DFT results

LuNi$_{2}$Si$_{2}$ (I4/mmm) by r2SCAN meta-GGA (remark: without LO-TO splitting) -> top zone-centre optical mode 427 cm-1
As$_{6}$In$_{7}$P (R3m) by GFN1-xTB (tight binding) (remark: without LO-TO splitting) -> top zone-centre optical mode 337 cm-1
As$_{3}$GaIn$_{4}$Sb$_{2}$ (R3m) by N12 (remark: without LO-TO splitting) -> top zone-centre optical mode 218 cm-1
AlBeGaTe$_{4}$ (I-4) by PBEsol+D3(BJ)-ATM+SOC (remark: without LO-TO splitting) -> top zone-centre optical mode 484 cm-1
CuPt-ordered AsGa$_{2}$P by DFT (PBEsol) (remark: without LO-TO splitting) -> top zone-centre optical mode 350 cm-1
SrNaN (I4mm) by WC (remark: without LO-TO splitting) -> top zone-centre optical mode 349 cm-1
RbAgTiF6 (P312) by DFT (PBEsol) (remark: without LO-TO splitting) -> top zone-centre optical mode 575 cm-1
S$_{5}$SeTi$_{2}$Zr (Cm), lattice parameters set to ZrSn$_{2}$S$_{5}$Se values by r2SCAN+rVV10 (remark: without LO-TO splitting) -> top zone-centre optical mode 340 cm-1
B$_{2}$Ga$_{2}$InN$_{5}$ (R3m), at 1.5 GPa by SevenNet-0 (machine-learned potential) (remark: without LO-TO splitting) -> top zone-centre optical mode 1158 cm-1
CsO$_{6}$Rb (Cmmm) by DFT (PBEsol) (remark: without LO-TO splitting) -> top zone-centre optical mode 1340 cm-1
Bi$_{2}$S$_{3}$ (R-3c), under uniaxial strain of -0.8% in the [0001] direction by SevenNet-0 (machine-learned potential) (remark: without LO-TO splitting) -> top zone-centre optical mode 291 cm-1
CdSSe$_{3}$Sn$_{3}$ (R3m) by SevenNet-l3i5 (machine-learned potential) (remark: without LO-TO splitting) -> top zone-centre optical mode 186 cm-1
CuW$_{2}$ (P-3m1) by DFT-LDA (remark: without LO-TO splitting) -> top zone-centre optical mode 199 cm-1
AgCoTe$_{4}$ (P2/m), at 0.5 GPa by r2SCAN meta-GGA (remark: without LO-TO splitting) -> top zone-centre optical mode 239 cm-1
CoIrNbRu (Pmmm) by optB88-vdW (remark: without LO-TO splitting) -> top zone-centre optical mode 203 cm-1
BaRh$_{2}$Sn (R-3m), under uniaxial strain of +0.75% in the [0001] direction by r2SCAN meta-GGA (remark: without LO-TO splitting) -> top zone-centre optical mode 211 cm-1
Cl$_{6}$GeNa$_{2}$Sn (R3) by HISS (remark: without LO-TO splitting) -> top zone-centre optical mode 309 cm-1
scheelite-type O$_{4}$ScV by DFT (PBEsol) (remark: without LO-TO splitting) -> top zone-centre optical mode 822 cm-1 [experiment: highest zone-centre phonon 826.1 cm⁻¹ (powder, Raman)]
Bi4Sb2Se3 (P-3m1) by PET-MAD-S 1.6+D3(BJ) (machine-learned potential) (remark: without LO-TO splitting) -> top zone-centre optical mode 161 cm-1
RaGa2H6 (R3m) by PET-MAD-S 1.6+D3(BJ) (machine-learned potential) (remark: without LO-TO splitting) -> top zone-centre optical mode 1870 cm-1
AgCl$_{6}$Na$_{2}$Y (R3) by PET-OMAD-S (machine-learned potential) (remark: without LO-TO splitting) -> top zone-centre optical mode 268 cm-1
BeMg$_{4}$Se$_{2}$Te$_{3}$ (Imm2) by MACE-MPA-0 (machine-learned potential) (remark: without LO-TO splitting) -> top zone-centre optical mode 468 cm-1
AgAlCoNi (Pmm2) by EAM (force field) (remark: without LO-TO splitting) -> top zone-centre optical mode 317 cm-1
AlV$_{2}$ (Cmcm) by r2SCAN meta-GGA (remark: without LO-TO splitting) -> top zone-centre optical mode 392 cm-1